First-principles data

PBE run on VSnSe3S, atomically thin sheet (remark: doubtful: the average over energy may be far from the value at the Fermi level itself, and can even change the other way) finished: DOS near EF (about ±0.4 eV) = 0.471 states/eV per atom
PBEsol run on ordered Mg0.375Zn0.625O (space group Pm) finished: cell parameter a = 7.639 Å, length of lattice vector b = 3.261 Å, c-axis lattice parameter = 7.640 Å
vdW-DF run on LiAlH4 (space group Cmm2), neutral Al vacancy, 48-atom supercell at +0.75% equibiaxial strain parallel to (110), pure elements as reservoirs (remark: doubtful: it includes the strain energy of another functional's geometry) finished: formation energy E_f = 7.70 eV
PBEsol run on RuIrGeSi (space group P4mm), (110) surface, 8.2 Å thin film finished: work function φ = 4.98 eV
PBEsol run on ordered CdS0.5Se0.5 (space group P3m1) finished: formation energy = -0.58 eV per atom
PBEsol run on TiSiCO6 (space group P2) finished: avg. distance from Si to its 4 NNs = 1.624 Å, avg. distance from C to its 4 NNs = 1.379 Å
PBEsol run on Al2O3 (space group R-3), Si at the Al position (site 2 of 3), 1 out of 16 (remark: doubtful: it includes the strain energy of another functional's geometry) finished: substitution energy E_sub = 5.00 eV
r²SCAN run on Ta3WMo2 (space group Amm2), neutral Ta-on-Mo antisite defect (14-fold site), 36-atom supercell (remark: doubtful: the result may have an error that comes from the set-up or the analysis) finished: average outward displacement of the defect's nearest neighbors = 0.014 Å
r²SCAN run on NbVO5 (space group Cm), (010) surface, 3.7 Å thin film finished: ⟨dNN⟩ = 1.736 Å, film thickness t from the outermost nuclear positions = 2.761 Å, minimum nearest-neighbour distance = 1.601 Å
PBE+rVV10L run on CsCl-type CsI (space group Pm-3m), (110) surface, 16.5 Å film finished: conduction band minimum below the vacuum level = 1.71 eV [experimental value: CsI (Pm-3m): electron affinity = 0.1 eV]
rev-vdW-DF2 run on Ta2PdS6 (space group C2/m), atomically thin sheet, 2-layer slab finished: cleaving energy = 0.38 J/m2
HSE06 run on rhombohedral Bi2Te3, atomically thin sheet, 2-layer slab finished: conduction band minimum below the vacuum level = 4.38 eV [experimental value: Bi2Te3 (R-3m): electron affinity = 5.2 eV]
rVV10 run on VW2Ge3Si3 (space group Cm), As substituting for Si (next to 2 Ge, 3 Si, 2 V and 3 W), 1 in 9 (remark: doubtful: it includes the strain energy of another functional's geometry) finished: substitution energy E_sub = 0.70 eV
PBE+D3(BJ) run on AgP2BiSe6 (space group R-3), atomically thin sheet, 3-layer slab finished: computed min. direct gap = 1.395 eV [experimental value: bulk AgP2BiSe6 (R-3): smallest direct gap = 1.67 eV (20 K, micro-thermoreflectance)]
r²SCAN run on MoReS2Te2 (space group Imm2), W at the Mo position, 1 out of 4 finished: cell parameter a = 7.043 Å, length of lattice vector b = 7.348 Å, c-axis lattice parameter = 10.28 Å, doped-site bond distance d_avg, averaged over the 3 nearest neighbours = 2.341 Å, relative variation of the volume per atom = -0.042 %
revPBE run on AuAg3 (space group P63/mmc), (0001) surface, 11.8 Å thin film (remark: doubtful) finished: DOS near EF (about ±0.2 eV) = 0.369 states/eV per atom
PBE run on MgZn5O6 (space group P31m) (remark: without LO-TO splitting) finished: highest phonon wavenumber at q = 0 (without LO–TO splitting) = 518 cm⁻¹
PBE run on ordered AlAs0.25P0.75 (space group P-43m) finished: harmonic average of the effective mass of holes over crystal directions = 0.317 m0
r²SCAN run on Ti3IrSi4 (space group Pm), Bi substituting for Si (site 4 of 4), 12.5% Bi finished: cell parameter a = 5.021 Å, length of lattice vector b = 3.821 Å, c-axis lattice parameter = 6.512 Å, doped-site bond distance d_avg, averaged over the 9 nearest neighbours = 2.923 Å, relative variation of the volume per atom = 8.633 %
PBE+D3(BJ) run on BiSbTe3 (space group Cm), atomically thin sheet, 1-layer-thick film (remark: doubtful) finished: ionization potential = 4.22 eV
PBEsol run on Mo2S3Se (space group P3m1), N substituting for S (site 2 of 3), 1 in 12 (remark: doubtful: it includes the strain energy of another functional's geometry) finished: substitution energy E_sub = 1.49 eV
PBE run on L12 Ni3Fe, (111) surface, 10.2 Å thin film finished: net magnetic moment μ = 1.26 μB per atom
PBE run on Ag2FeNi3O8 (space group R-3m) (remark: doubtful) finished: formation energy = -0.80 eV per atom
PBEsol run on CuAgBr2 (space group R3m), (11-20) surface, 6.1 Å thin film finished: ionization potential = 5.54 eV
r²SCAN run on YAgTe2 (space group P-421m), (100) surface, 6.9 Å thin film finished: conduction band minimum below the vacuum level = 3.95 eV
r²SCAN+D3(BJ) run on Ca4Hf3ZrS12 (space group Pm), neutral S vacancy (site 7 of 12), 40-atom cell (remark: doubtful) finished: cell spin magnetic moment = 0.375 μ_B, maximum spin magnetic moment on a single atom = 0.136 μ_B
LDA run on 1T-HfSe2 (space group P-3m1), atomically thin sheet, 1-layer-thick film finished: conduction band minimum below the vacuum level = 5.24 eV
PBE run on TaMo4 (space group Fmmm), (010) surface, 8.9 Å thin film finished: DOS near EF (about ±0.2 eV) = 0.894 states/eV per atom
PBEsol run on Mg4AsBr4Cl (space group P-6) finished: electron effective mass m* = 0.25 m0
PBEsol run on ordered Si0.5Ge0.5 (space group P63mc), (10-10) surface, H-passivated thin film, t = 13.6 Å finished: surface energy γ relative to the bulk crystal and gas-phase H2 = 0.240 J/m2
PBE run on AlSb (space group F-43m), (110) surface, 15.4 Å thin film finished: ⟨dNN⟩ = 2.686 Å, film thickness t from the outermost nuclear positions = 13.75 Å, minimum nearest-neighbour distance = 2.664 Å
PBE run on Ti2TaNbSi2Ge2 (space group Pmm2) finished: average volume per atom = 16.0 A^3/atom